{"compound": "ZrC (zirconium carbide)", "space_group": "P6₃/mmc, no. 194", "method": "DFT (PBE)", "mean atomic volume [A^3/atom]": 13.8, "measured": "ZrC (Fm-3m): volume = 12.98 Å³/atom (298 K, diffraction)"}
{"compound": "cubic aluminum phosphide", "method": "DFT (PBEsol)", "mean atomic volume [A^3/atom]": 20.5}
{"compound": "vacancy-ordered double perovskite Cs2PtCl6", "space_group": "Fm-3m", "method": "DFT (PBE)", "mean atomic volume [A^3/atom]": 33.4, "measured": "volume = 29.41 Å³/atom (diffraction)"}
{"compound": "kagome iron monostannide", "method": "r2SCAN meta-GGA", "remark": "not the ground state; doubtful", "mean atomic volume [A^3/atom]": 18.3, "measured": "volume = 18.15 Å³/atom (diffraction)"}
{"compound": "WMoTe₄", "space_group": "P-6m2, no. 187", "method": "r²SCAN+rVV10", "mean atomic volume [A^3/atom]": 25.7}
{"compound": "ZnCu₂P₂", "space_group": "I4/mmm, no. 139", "method": "MACE-MPA-0 (machine-learned potential)", "mean atomic volume [A^3/atom]": 15.2}
{"compound": "wurtzite CdSe", "space_group": "P63mc", "method": "RPBE+D3", "mean atomic volume [A^3/atom]": 29.3, "measured": "volume = 28.05 Å³/atom (diffraction)"}
{"compound": "Sc3Al2N5", "space_group": "C2/m", "system": "-4.5% biaxial strain in the (100) plane", "method": "DFT (PBEsol)", "mean atomic volume [A^3/atom]": 9.5}
{"compound": "Si₃C₅", "space_group": "P-43m, no. 215", "method": "PBE+D3", "mean atomic volume [A^3/atom]": 9.2}
{"compound": "Ti4HfCN4", "space_group": "R3m", "method": "DFT (PBEsol)", "mean atomic volume [A^3/atom]": 9.9}
{"compound": "Sr3CaSi8", "space_group": "R32", "method": "r2SCAN meta-GGA", "mean atomic volume [A^3/atom]": 22.9}
{"compound": "SrHfO₃ (strontium hafnate)", "space_group": "Cmcm, no. 63", "method": "DFT (PBEsol)", "mean atomic volume [A^3/atom]": 13.5}
{"compound": "Li₂NbOsS₆", "space_group": "R-3, no. 148", "method": "DFT (PBEsol)", "mean atomic volume [A^3/atom]": 17.1}
{"compound": "Mg2CdZn2O5", "space_group": "R3m", "system": "+1.5% uniaxial strain along [0001]", "method": "DFT (PBEsol)", "mean atomic volume [A^3/atom]": 12.7}
{"compound": "TaNbS5", "space_group": "I4mm", "system": "at 1 GPa", "method": "PET-OMAD-S (machine-learned potential)", "mean atomic volume [A^3/atom]": 32.8}
{"compound": "Nb₃Cr₈Al", "space_group": "R3m, no. 160", "method": "DFT (PBE)", "mean atomic volume [A^3/atom]": 13.7}
{"compound": "In₂PAs", "space_group": "P-4m2, no. 115", "system": "uniaxial [001] strain of +4.5%", "method": "r2SCAN meta-GGA", "mean atomic volume [A^3/atom]": 27.4}
{"compound": "Al₆InN₇", "space_group": "R-3m, no. 166", "system": "at p = 6 GPa", "method": "SevenNet-l3i5 (machine-learned potential)", "mean atomic volume [A^3/atom]": 8.8}
{"compound": "B₃AlN₄", "space_group": "P-43m, no. 215", "method": "MACE-MPA-0 (machine-learned potential)", "mean atomic volume [A^3/atom]": 7.1}
{"compound": "PdS (palladium sulfide)", "space_group": "P6₃/mmc, no. 194", "method": "r2SCAN meta-GGA", "mean atomic volume [A^3/atom]": 16.3, "measured": "PdS (P42/m): volume = 17.07 Å³/atom (diffraction)"}
{"compound": "AgO", "space_group": "I41/a", "system": "+3% biaxial strain in the (100) plane", "method": "DFT (PBEsol)", "mean atomic volume [A^3/atom]": 13.4, "measured": "unstrained AgO (I41/a): volume = 13.31 Å³/atom (diffraction)"}
{"compound": "AgLi7O4", "space_group": "R-3m", "method": "DFT (PBEsol)", "mean atomic volume [A^3/atom]": 12.5}
{"compound": "Ta₂GeC", "space_group": "P3m1, no. 156", "method": "DFT-LDA", "mean atomic volume [A^3/atom]": 16.2}
{"compound": "Na₂Ni₂CS", "space_group": "P4mm, no. 99", "method": "DFT-LDA", "mean atomic volume [A^3/atom]": 16.0}